Calculations on Sc2O3 [R-3c] (at 4 GPa) with r²SCAN yield a volume of 12 Å³/atom. Experiment gives Sc2O3 (Ia-3) at ambient pressure a volume of 11.80 Å³/atom (diffraction).
Calculations on LiCl [#186] with optB88-vdW yield a volume of 20 Å³/atom. In experiments on LiCl (Fm-3m), the volume is 17.00 Å³/atom (diffraction).
Calculations on Tl₂CO [#156] with SevenNet-l3i5 (machine-learned potential) yield a volume of 19 Å³/atom.
With PET-OMat-S (machine-learned potential), we obtain for Ga₅Al₃N₈ [#156] a volume of 11 Å³/atom.
With PET-OMAD-S (machine-learned potential), we obtain for Zr₃TiSi₄ [#6] (-3% uniaxial strain along [010]) a volume of 16 Å³/atom.
With PBE, we obtain for SnCd2Se2Te [P-3m1] a volume of 27 Å³/atom.
Calculations on Zn₆S₂Se₃Te [#156] with Stillinger-Weber (force field) yield a volume of 23 Å³/atom.
Calculations on Hg4S2SeTe [P1] (Cm order with 46% unlike pairs) with Stillinger-Weber (force field) yield a volume of 28 Å³/atom.
With PET-OMat-S (machine-learned potential), we obtain for Co₂Ni₃Cu₂ [#8] (-1.6% uniaxial strain along [001]) a volume of 11 Å³/atom.
With PET-MAD-S 1.6 (machine-learned potential), we obtain for MgS [#186] a volume of 23 Å³/atom. Experimentally, MgS (Fm-3m) has a volume of 17.61 Å³/atom (diffraction).
With PBEsol, we obtain for Si2N2O [Cmc21] (-2.4% biaxial strain in the (001) plane) a volume of 11 Å³/atom. In experiments on unstrained Si2N2O (Cmc21), the volume is 11.76 Å³/atom (diffraction).
Calculations on C15 Be₂Ti (at 9 GPa) with RPBE yield a volume of 11 Å³/atom.
Calculations on W₂MoO₉ [#65] (-1.5% biaxial strain in the (001) plane) with r²SCAN yield a volume of 15 Å³/atom.
With PBEsol+D3, we obtain for orthorhombic SiSe₂ (-1.5% biaxial strain in the (001) plane) (remark: doubtful: it relaxed to a cell whose proportions differ from the given one's by over 8%) a volume of 25 Å³/atom. In experiments on unstrained SiSe2 (Ibam), the volume is 28.25 Å³/atom (diffraction).
With r²SCAN+D3(BJ), we obtain for Sb₂S₃ [#12] a volume of 26 Å³/atom. As measured, Sb2S3 (Pnma) has a volume of 24.41 Å³/atom (diffraction).
Calculations on fluorite-type AuAl₂ with PET-MAD-S 1.6 (machine-learned potential) yield a volume of 18 Å³/atom. In the lab, it shows a volume of 18.00 Å³/atom (diffraction).